DFT results

PbBrI in R-3m, rhombohedral, Te substituting for I (Te_I), sublattice concentration 1/8 by r2SCAN+rVV10 => net spin moment of the cell 1 μB, largest spin moment on one atom 0.365 μB
diantimony tritelluride, isolated sheet by r2SCAN meta-GGA => lattice constant a 4.291 Å, height between the outermost atoms 7.373 Å
stannite CdAg2GeSe4(100) surface in I-42m, tetragonal, film thickness 8.8 Å by HSE06 hybrid DFT => ionization potential 6.14 eV
GaInAsSb in Pmn2_1, orthorhombic by r2SCAN meta-GGA => lattice constant a 4.305 Å, lattice constant b 8.718 Å, lattice constant c 6.078 Å
Cs2SnSb2 in C2/c, Si substituting for Sb, 1 in 12 by r2SCAN meta-GGA => substitution energy 1.67 eV
GaCuPdIr in F-43m, cubic, neutral vacant Pd site (Va_Pd), supercell of 32 atoms by HSE06 hybrid DFT => density of states within about 0.4 eV of the Fermi level 0.261 states/eV per atom
Al4Mn2Sc in I4/mmm, tetragonal by MS1 => net moment 0.55 μB per atom
cobalt metal in Fm-3m, cubic by DFT (PBEsol) => density of states within about 0.4 eV of the Fermi level 1.132 states/eV per atom, spin polarisation near the Fermi level -60.79 %, largest spin moment on one atom 1.656 μB [experiment: Co (cubic close-packed (fcc), nanocrystalline, Fm-3m): ordered moment 1.8 μB (film, 21.6 nm, for Co, 300 K, SQUID magnetometry)]
CaIrO3-type manganese metagermanate, neutral vacant Mn site (Va_Mn), supercell of 30 atoms by r2SCAN meta-GGA (remark: not the ground state) => largest spin moment on one atom 4.383 μB
LiBa2AlS4 in P21/m, (100) surface, 13.7 Å film by HSE03 => electron affinity 3.05 eV
yttrium nickel borocarbide(100) surface in I4/mmm, tetragonal, film thickness 3.5 Å by DFT-LDA (remark: doubtful: it includes the strain energy of another functional's geometry) => surface energy 2.52 J/m²
Mo2Zn3O9 in P2_1/m, monoclinic by r2SCAN meta-GGA => theoretical widest gap near the Fermi level 3.266 eV, theoretical gap between filled and empty levels 3.266 eV
Al4GaN2As3(11-20) surface in R3m, rhombohedral, film thickness 7.3 Å by DFT (PBEsol) (remark: doubtful: the cells may differ in a second way, such as a distortion that only some of them made, so their differences needn't come from the stated change) => surface energy 0.18 J/m²
cobalt monoaluminide(11-20) surface in P3m1, trigonal, film thickness 8.0 Å by r2SCAN+rVV10 => work function 4.24 eV
M-fergusonite lutetium orthoniobate, Sr substituting for Lu (Sr_Lu), sublattice concentration 1/4 by WC => net spin moment of the cell 0.928 μB, largest spin moment on one atom 0.096 μB
BiCaO2I(110) surface in Cmcm, orthorhombic, film thickness 10.5 Å by DFT (PBEsol) => surface energy 0.65 J/m²
TlGeF2Br in P2_1/m, monoclinic, isolated sheet, 1 monolayer by r2SCAN+rVV10 (remark: doubtful: it includes the strain energy of another functional's geometry) => energy of formation -1.67 eV per atom
In5CuNi6 in P-6m2, hexagonal, Cd substituting for In (Cd_In) (site 2 of 4), sublattice concentration 1/15 by DFT (PBEsol) => density of states within about 0.4 eV of the Fermi level 0.606 states/eV per atom
Ta2PtSe6 in C2/m, monoclinic by r2SCAN+rVV10 => density of states within about 0.2 eV of the Fermi level 0.153 states/eV per atom
GeSi5 in P-6m2, hexagonal, neutral O interstitial (O_i), 48-atom host supercell, Si-rich regime by DFT (PBEsol) => defect formation energy -2.64 eV
CuAg2AsO4 in P1, triclinic, H substituting for O (H_O) (site 3 of 4), sublattice concentration 1/16 by r2SCAN+rVV10 (remark: doubtful: it includes the strain energy of another functional's geometry) => substitution energy 2.16 eV
LaRhSn3 in I4mm, (100) surface, 7.1 Å film by DFT (PBEsol) => theoretical band gap 0.00 eV
Pd12V in Im-3, cubic, Au substituting for Pd (Au_Pd), sublattice concentration 1/24 by r2SCAN meta-GGA => substitution energy -0.14 eV
Pd5Ti2 in P-1, triclinic, neutral vacant Pd site (Va_Pd) (next to 8 Pd and 4 Ti), supercell of 28 atoms by r2SCAN meta-GGA => density of states within about 0.4 eV of the Fermi level 0.689 states/eV per atom
Pt2CuGa in I4/mmm, (100) surface, 7.9 Å film by r2SCAN meta-GGA => work function 4.96 eV
InRhGd4 in F-43m, cubic, neutral vacant Rh site (Va_Rh), supercell of 24 atoms by DFT (PBEsol) => density of states within about 0.4 eV of the Fermi level 1.871 states/eV per atom, spin polarisation near the Fermi level -43.44 %, net spin moment of the cell 116.7 μB, largest spin moment on one atom 7.241 μB
GaAl2C in P63/mmc, Sn substituting for Al, 1 in 36 by r2SCAN meta-GGA => lattice constant a 3.064 Å, lattice constant c 13.24 Å, mean distance from the doped site to its 3 nearest neighbours 2.287 Å, change in volume per atom 0.828 %
Al2Pt4YMg(11-20) surface in R-3m, rhombohedral, film thickness 6.4 Å by HSE06 hybrid DFT => density of states within about 0.2 eV of the Fermi level 0.458 states/eV per atom
Zn2IrY8(110) surface in C2/m, monoclinic, film thickness 4.8 Å by N12 => density of states within about 0.2 eV of the Fermi level 1.254 states/eV per atom
NbZr5C6 in C2/m, monoclinic by r2SCAN meta-GGA => lattice constant a 5.720 Å, lattice constant b 9.898 Å, lattice constant c 5.720 Å
Pd2Co3Fe(11-20) surface in P-3m1, trigonal, film thickness 7.8 Å by DFT (PBEsol) => density of states within about 0.2 eV of the Fermi level 1.132 states/eV per atom, spin polarisation near the Fermi level -71.65 %, largest spin moment on one atom 2.929 μB
γ-tellurium(IV) oxide in P2_12_12_1, orthorhombic, Br substituting for O (Br_O) (next to 1 Te), sublattice concentration 1/16 by LAK => net spin moment of the cell 1 μB, largest spin moment on one atom 0.404 μB